First-principles data

crystal, symmetry, functional, result, lab value
Sn(OH)Cl, C2/m, hybrid DFT (HSE06), theoretical bandgap 3.25 eV, -
Al4IrRhY2, No. 38, DFT (r2SCAN), ε2^inter(0.5 eV) 51; ε2^inter(0.75 eV) 36; ε2^inter(1 eV) 26; ε2^inter(1.25 eV) 23; ε2^inter(1.5 eV) 19; ε2^inter(2 eV) 16, -
GaCu2Ac3O9, No. 164, DFT (r2SCAN), E_f -2.48 eV/atom, -
Au5Rb7H2, No. 71, DFT (r2SCAN), mean atoms-in-molecules (AIM) charge on Rb 0.73 e; mean atoms-in-molecules (AIM) charge on Au -0.88 e; mean atoms-in-molecules (AIM) charge on H -0.35 e, -
Cr2PO4I, No. 14, hybrid DFT (HSE06), highest Cr on-site moment magnitude within atom-centered spheres 3.12 Bohr magnetons, -
LiFeS2O8, No. 4, hybrid DFT (HSE06), highest Fe on-site moment magnitude within atom-centered spheres 4.10 Bohr magnetons, "LiFeS2O8 (P21/c): ordered moment = 4.33 μB (for Fe, 1.85 K, neutron powder diffraction)"
ScCs3Sb2Te6, No. 12, r2SCAN+rVV10, E_above_hull 11 meV per atom; cohesive energy (E_coh) 3.18 eV/atom; crystallographic density Dx 5.32 g cm⁻³; spin-orbit-corrected formation energy per atom -0.903 eV/atom, -
Rb6I2BrCl2, C2/m, r2SCAN+rVV10, theoretical Eg^SOC 0.00 eV, -
BePt2Lu, No. 63, DFT (r2SCAN), absolute value of eQV_zz/h at the beryllium nucleus 0.379 MHz; highest NQR transition frequency for Be 0.190 MHz, -
In2AuPd9, No. 123, DFT (r2SCAN), C11 190 GPa; C12 151 GPa; C13 156 GPa; C33 189 GPa; C44 70.0 GPa; C66 64.3 GPa, -
YPd6Ga, P4/mmm, DFT (r2SCAN), C11 184 GPa; C12 136 GPa; C13 136 GPa; C33 190 GPa; C44 74.1 GPa; C66 64.0 GPa, -
RuMn5Nb6, No. 71, DFT (r2SCAN), mean imaginary dielectric constant ε₂ due to interband transitions at wavelengths of 800 to 2500 nm 22, -
CeTlF5, No. 71, DFT (r2SCAN), closest Ce–F contact distance 2.10 angstrom; closest Tl–F contact distance 2.70 angstrom, -
GaMgGe, No. 166, DFT (r2SCAN), ⟨V_Bader⟩(Mg) 7.5 Å³; ⟨V_Bader⟩(Ga) 22.7 Å³; ⟨V_Bader⟩(Ge) 32.6 Å³, -
Al2Ga2MgSr, No. 164, DFT (r2SCAN), closest Ga–Al contact distance 2.62 angstrom; closest Mg–Al contact distance 2.94 angstrom; closest Sr–Ga contact distance 3.37 angstrom, -
Pr(NH2SO3)3·2H2O, No. 2, r2SCAN+rVV10, Pr 5d orbital occupancy per atom 1.1; VBM-referenced center of mass of the occupied Pr 5d partial DOS -4.09 eV; N 2p orbital occupancy per atom 4.2; VBM-referenced center of mass of the occupied N 2p partial DOS -4.13 eV; H 1s orbital occupancy per atom 0.4; VBM-referenced center of mass of the occupied H 1s partial DOS -6.50 eV, -